Formula; Space group; Case; Method; Computed Eg^dir [eV]; observed
Se2Te; C2; -; DD-RSH-CAM; 1.803; -
Hf1 O4 Pb1; Cmmm; in the HfSnO4 lattice; HSE06; 3.189; -
LiGeP; R3m; -; r2SCAN; 1.783; -
LuAuSSe; R-3m; -; r2SCANh; 1.950; -
Sr3Bi2O8; R-3m; on the lattice of Sr3V2O8; HISS+SOC; 4.025; -
Ga1 N5 Sc4; Immm; -; HSE06; 1.894; -
Mg1 O2 Zn1; P-6m2; -; LDA; 1.982; Mg1 O2 Zn1 (alloy, P63mc): band gap = 4.5 eV (film)
Au3 Rb1 S2; P-3m1; -; r2SCAN; 2.521; -